{"formula": "Cd2HgSSe2", "sg": "#156", "xc": "HSE06 hybrid DFT", "theoretical widest gap near the Fermi level [eV]": 0.865, "theoretical gap between filled and empty levels [eV]": 0.865}
{"formula": "TiNi3Si4", "sg": "#26", "case": "neutral point defect V_Si (site 4 of 4), 32-site supercell, all Δμ = 0 relative to the elemental phases", "xc": "MACE-MPA-0 (machine-learned potential)", "formation energy [eV]": 1.81}
{"formula": "ZrTa2Pt2Se10", "sg": "#164", "xc": "rVV10", "density of states within about 0.4 eV of the Fermi level [states/eV per atom]": 0.335}
{"formula": "perovskite yttrium orthoscandate", "experiment": "YScO3 (amorphous): band gap 6.0 eV (film)", "xc": "HSE06 hybrid DFT", "theoretical widest gap near the Fermi level [eV]": 6.328, "theoretical gap between filled and empty levels [eV]": 6.328}
{"formula": "FrCrSe2", "sg": "R-3m", "case": "(11-20) surface, 7.7 Å film", "xc": "HISS", "ionization energy [eV]": 4.01}
{"formula": "Pb7S5SeTe", "sg": "#44", "case": "point defect P_S (site 5 of 5), 10% P doping", "xc": "HSE06 hybrid DFT", "theoretical widest gap near the Fermi level [eV]": 0.551, "theoretical gap between filled and empty levels [eV]": 0.000}
{"formula": "(100) BaGa3Al surface", "sg": "#107", "case": "9.1 Å thick", "xc": "r2SCAN meta-GGA", "theoretical band gap [eV]": 0.00}
{"formula": "CsAgSe4", "sg": "#19", "experiment": "band gap 1.63 eV (optical diffuse reflectance)", "xc": "OFR2", "theoretical smallest direct gap [eV]": 1.270}
{"formula": "Rb2AgVSe4", "sg": "Fddd", "case": "(100) surface, 4.4 Å film", "xc": "DFT (PBEsol)", "largest spin moment on one atom [μB]": 2.270}
{"formula": "ordered In0.375Ga0.625Sb", "sg": "#25", "xc": "DFT-LDA", "theoretical gap between filled and empty levels [eV]": 0.000}
{"formula": "(110) Fe4NiAl5 surface", "sg": "#123", "case": "4.0 Å thick", "xc": "r2SCAN meta-GGA", "magnetic moment [μB per atom]": 1.02}
{"formula": "Mg2NiAl3", "sg": "#194", "xc": "HSE06 hybrid DFT", "formation energy [eV per atom]": -0.26}
{"formula": "(110) CoPtCu surface", "sg": "#99", "case": "3.8 Å thick", "xc": "DFT (PBEsol)", "magnetic moment [μB per atom]": 0.74}
{"formula": "HgZn3STe3", "sg": "#38", "xc": "r2SCAN meta-GGA", "volume [Å³ per atom]": 27.8}
{"formula": "PNO", "sg": "I212121", "case": "Si substituting for P, 1 in 12", "xc": "r2SCAN+D3(BJ)", "remark": "doubtful: it includes the strain energy of another functional's geometry", "substitution energy [eV]": -0.01}
{"formula": "TiV2MoO10", "sg": "#75", "xc": "r2SCAN meta-GGA", "theoretical widest gap near the Fermi level [eV]": 1.605, "theoretical gap between filled and empty levels [eV]": 1.605}
{"formula": "MnNiS4", "sg": "#12", "case": "atomically thin sheet, 1-layer-thick film", "xc": "HSE06 hybrid DFT", "largest spin moment on one atom [μB]": 3.299}
{"formula": "MgLa9Sn2", "sg": "P4/mmm", "case": "neutral La interstitial, 24-atom cell, from the pure elements", "xc": "r2SCAN+SOC", "remark": "doubtful: it includes the strain energy of another functional's geometry", "formation energy [eV]": 1.66}
{"formula": "(100) Rh3In surface", "sg": "#139", "case": "7.9 Å thick", "xc": "MS0", "remark": "doubtful: it includes the strain energy of another functional's geometry", "surface energy [J/m²]": 2.06}
{"formula": "Y2RhAl8", "sg": "P4/mmm", "case": "neutral Al vacancy (site 1 of 3), 33-atom cell", "xc": "DFT (PBEsol)", "density of states within about 0.4 eV of the Fermi level [states/eV per atom]": 0.312}
{"formula": "MnPt4PdAs", "sg": "P4/mmm", "xc": "DFT-LDA", "density of states within about 0.4 eV of the Fermi level [states/eV per atom]": 0.451, "spin polarisation near the Fermi level [%]": 39.59, "largest spin moment on one atom [μB]": 3.774}
{"formula": "(110) CaLaYAg surface", "sg": "#99", "case": "5.1 Å thick", "xc": "HSE06 hybrid DFT", "work function [eV]": 2.72}
{"formula": "TiCo8", "sg": "#12", "xc": "r2SCAN meta-GGA", "remark": "doubtful", "magnetic moment [μB per atom]": 1.38}
{"formula": "D019 WCo3", "case": "point defect Mo_Co, 1 of 18 replaced", "xc": "HISS", "net spin moment of the cell [μB]": 29.3, "largest spin moment on one atom [μB]": 2.070}
{"formula": "ordered Si0.5Sn0.5", "sg": "#25", "case": "neutral point defect O_i, Si-rich limit, 24-atom supercell", "xc": "DFT (PBEsol)", "formation energy [eV]": -3.34}
{"formula": "SrCuO2", "sg": "#65", "xc": "r2SCAN meta-GGA", "density of states within about 0.4 eV of the Fermi level [states/eV per atom]": 0.183, "shear modulus (Hill average) [GPa]": 72.77, "Young's modulus (Hill average) [GPa]": 182.5, "Poisson's ratio (Hill average)": 0.254, "longitudinal speed of sound in a polycrystal [km/s]": 6.179, "transverse speed of sound in a polycrystal [km/s]": 3.548}
{"formula": "SnGe7Si4", "sg": "Pm", "case": "neutral Ge vacancy (site 2 of 7), 24-atom cell", "xc": "HSE06 hybrid DFT", "theoretical gap between filled and empty levels [eV]": 0.000}
{"formula": "(010) Ga3AlBAs5 surface", "sg": "#8", "case": "7.7 Å thick", "xc": "WC", "electron affinity [eV]": 4.25}
{"formula": "CaPtAl", "case": "film, in (10-10) orientation,, thickness ≈ 12 Å, indices referred to the ordered cell", "xc": "DFT-LDA", "remark": "doubtful", "density of states within about 0.2 eV of the Fermi level [states/eV per atom]": 0.456}
{"formula": "Mo2VO6", "sg": "#136", "xc": "HISS", "largest spin moment on one atom [μB]": 1.548}
{"formula": "CoTeBr", "sg": "#8", "case": "point defect Cl_Te, 1 of 12 replaced", "xc": "r2SCAN+rVV10", "substitution energy [eV]": -0.58}
{"formula": "(100) Cs2GeF2Cl4 surface", "sg": "#139", "case": "7.0 Å thick", "xc": "HSEsol+SOC", "theoretical band gap [eV]": 4.95}